{"formula": "C15H18ClNO", "sg": "#4", "xc": "DFT-r2SCAN", "band gap Eg neglecting spin-orbit coupling (r2SCAN) [eV]": 4.35}
{"formula": "AgSeO4", "sg": "P-1", "xc": "DFT-r2SCAN", "average Bader volume of Ag [Å3]": 18.3, "average Bader volume of Se [Å3]": 8.4, "average Bader volume of O [Å3]": 15.7}
{"formula": "Mg3Ir", "sg": "#185", "xc": "DFT-r2SCAN", "volume per atom [Å³ per atom]": 18.3, "experiment": "Mg3Ir (P63/mmc): volume = 18.43 Å³/atom (diffraction)"}
{"formula": "AgCdCr4Se8", "sg": "#216", "xc": "DFT-r2SCAN", "μ_Ag [μB]": -0.08, "μ_Cr [μB]": 2.93}